{"formula": "Hf2GeSiO8", "sg": "C2/m", "xc": "r²SCAN", "remark": "without LO-TO splitting", "highest zone-center phonon [cm-1]": 846}
{"formula": "Y₂BaSe₃", "sg": "#164", "xc": "MACE-MPA-0 (machine-learned potential)", "remark": "without LO-TO splitting", "highest zone-center phonon [cm-1]": 175}
{"formula": "C40 molybdenum disilicide", "case": "[1-100]–[0001] shear strain: +5.4%", "xc": "PET-OMAD-S (machine-learned potential)", "remark": "without LO-TO splitting", "highest zone-center phonon [cm-1]": 406, "lab value": "unstrained MoSi2 (I4/mmm): highest zone-centre phonon = 440 cm⁻¹ (Raman scattering)"}
{"formula": "Cd₂AsBr", "sg": "#122", "xc": "r²SCAN", "remark": "without LO-TO splitting", "highest zone-center phonon [cm-1]": 246}